DFT results

Calculations on CdHgSSe (P3m1) with DFT-PBE yield a volume of 28.4 Å³/atom.

Calculations on CHf3N2 (P-3m1) with DFT-PBE yield a volume of 12.1 Å³/atom.

With DFT-PBE, we obtain for SnCdTe2 (tin cadmium telluride) (R-3m) a volume of 31.0 Å³/atom.

With PET-MAD-S 1.6 (machine-learned potential), we obtain for C54 Si2Ti (Fddd) ((010) plane strained biaxially by -0.8%) a volume of 13.7 Å³/atom. As measured, unstrained Si2Ti (Fddd) has a volume of 14.14 Å³/atom (diffraction).